Computed values

According to r2SCAN+rVV10, CsYInSe$_{3}$ (P2$_{1}$/m, monoclinic) has a V$_{zz}$ at the In nucleus of -2.64 ×10²¹ V/m², an electric field gradient asymmetry η at the indium nucleus of 1, a magnitude of C$_{Q}$(In) of 49.2 MHz and a max. NQR freq. (In) of 7.50 MHz.
According to r2SCAN+rVV10, C$_{16}$H$_{13}$BrOS (Cc, monoclinic) has an atomic volume of 10.4 Å^3/atom.
At the HSE06 level, Li$_{3}$Er$_{3}$SnS$_{8}$ (R$\bar{3}$m, rhombohedral) (remark: 4f levels left out) shows a theoretical E$_{g}$^dir of 1.70 eV, a theoretical E$_{g}$^SOC of 1.65 eV and a theoretical lowest direct energy gap with spin–orbit effects of 1.67 eV.
According to r2SCAN+rVV10, BaGa$_{2}$I$_{8}$ (C2/m, monoclinic) has a magnitude of C$_{Q}$(Ga) of 8.21 MHz and a max. NQR freq. (Ga) of 4.70 MHz.
At the r2SCAN level, PtCu$_{2}$Zn$_{6}$ (P$\bar{3}$m1, trigonal) shows a 400–700 nm absorption cross section per volume of a sphere in water in the small-particle limit of 15 μm²/μm³ and a 700–1350 nm absorption cross section per volume of a sphere in water in the small-particle limit of 2.8 μm²/μm³.
According to r2SCAN, Y$_{5}$O$_{4}$(TeO$_{3}$)$_{2}$Cl$_{3}$ (C2/m, monoclinic) has an n-type DOS effective mass of 3.1 m_0, an effective DOS N$_{c}$ (T = 300 K) of 1.4e+20 per cm³, a splitting between the lowest and second-lowest conduction bands of 0.58 eV, a hole effective mass m$_{h}$* of 2.2 m_0, a density of states effective mass of holes of 7.6 m_0 and a 300 K effective density of valence-band states N$_{V}$ of 5.2e+20 per cm³.
According to r2SCAN, LaMgPtAu (R3m) has an ε$_{2}$ at 3 eV excluding the intraband (Drude) term of 16 and an ε$_{2}$ at 5 eV excluding the intraband (Drude) term of 5.7.
According to r2SCAN, ZrTi$_{2}$Mn$_{9}$ (C2/m, monoclinic) has a magnetic moment of 0.00 μB per atom.
At the r2SCAN level, AgTaO$_{3}$ (R$\bar{3}$, rhombohedral) shows an atomic volume of 13.6 Å^3/atom. In experiments on AgTaO3 (R3c), the volume is 12.10 Å³/atom (diffraction).
At the r2SCAN level, Mg4PdSn3 (P4/mmm) shows a 400–700 nm absorption cross section per volume of a sphere in water in the small-particle limit of 15 μm²/μm³ and a 700–1350 nm absorption cross section per volume of a sphere in water in the small-particle limit of 1.2 μm²/μm³.
According to r2SCAN, ScZrPTe (R3m, rhombohedral) has a position of the reflectivity dip of 580 nm and a reflectivity at the dip wavelength of 37 %.
According to r2SCAN, Y$_{2}$Rh$_{5}$InSi$_{2}$ (P4/mbm, tetragonal) has an yttrium 4d density of states at the Fermi energy per eV per yttrium atom of 0.30, a rhodium 4d density of states at the Fermi energy per eV per rhodium atom of 0.25, an indium 5s density of states at the Fermi energy per eV per indium atom of 0.037, an indium 5p density of states at the Fermi energy per eV per indium atom of 0.17 and a silicon 3p density of states at the Fermi energy per eV per silicon atom of 0.13.
At the r2SCAN level, LiTmO$_{2}$ (Pnma, orthorhombic) shows an a-axis hole mass m$_{h}$,a of 2.3 m_0, a hole mass parallel to the c-axis of 2.9 m_0 and a hole mass along the b-axis of 3.1 m_0.
According to r2SCAN+rVV10, Bi$_{4}$(P$_{2}$Se$_{6}$)$_{3}$ (P$\bar{1}$, triclinic) has a second-order elastic constant C$_{24}$ of -1.2 GPa, a second-order elastic constant C$_{25}$ of -1.2 GPa, a second-order elastic constant C$_{26}$ of 0.0 GPa, a second-order elastic constant C$_{34}$ of 1.4 GPa, a second-order elastic constant C$_{35}$ of -0.6 GPa and a second-order elastic constant C$_{36}$ of 0.2 GPa.
At the r2SCAN level, HgZnS$_{2}$ (R3m, rhombohedral) shows an E$_{form}$ of -0.56 eV per atom.
At the r2SCAN level, Fe$_{2}$RuGa (F$\bar{4}$3m, cubic) shows a theoretical E$_{gap}$ of 0.00 eV.
At the r2SCAN level, Hf4CP2N (P-3m1) shows a lightness in the CIE L*a*b* color space of 75, an a* value of 4, a b* value of 2 and a CIE 1976 a,b chroma of 4.
At the r2SCAN+rVV10 shifted to the HSE06 gap level, MgMnTe$_{4}$ (P2$_{1}$/c, monoclinic) shows a n(589 nm) at 26° from the a axis of 3.70, a refractive index (589 nm, 27° from c) of 3.98 and a b-axis refractive index at 589 nm of 4.05.
According to r2SCAN, YMg$_{9}$Cu$_{3}$ (C2/m, monoclinic) has a Fermi-level density of states of 0.53 per eV per atom.
According to r2SCAN, Sr$_{2}$In$_{3}$Sn$_{3}$ (Pmmm, orthorhombic) has a strontium 4d density of states at the Fermi energy per eV per strontium atom of 0.36, an indium 5s density of states at the Fermi energy per eV per indium atom of 0.098, an indium 5p density of states at the Fermi energy per eV per indium atom of 0.33, a tin 5s density of states at the Fermi energy per eV per tin atom of 0.067 and a tin 5p density of states at the Fermi energy per eV per tin atom of 0.44.
According to r2SCAN+rVV10, BaTb$_{2}$Te$_{4}$ (Pnma, orthorhombic) has an average Bader charge of Ba of 1.42 e, an average Bader charge of Tb of 1.78 e and an average Bader charge of Te of -1.25 e.
At the r2SCAN level, Ba3SrRhO6 (R-3c) shows a second-order elastic constant C$_{11}$ of 148 GPa, a second-order elastic constant C$_{12}$ of 71.7 GPa, a second-order elastic constant C$_{13}$ of 59.4 GPa, a second-order elastic constant C$_{33}$ of 194 GPa, a second-order elastic constant C$_{44}$ of 43.0 GPa and a second-order elastic constant C$_{14}$ of -2.1 GPa.
According to r2SCAN, LaYGa$_{6}$ (P$\bar{6}$m2, hexagonal) has a theoretical E$_{gap}$ of 0.00 eV.
At the r2SCAN level, MgAgAu$_{2}$ (Pmmn, orthorhombic) shows a N(E$_{F}$) including spin-orbit coupling of 0.25 per eV per atom.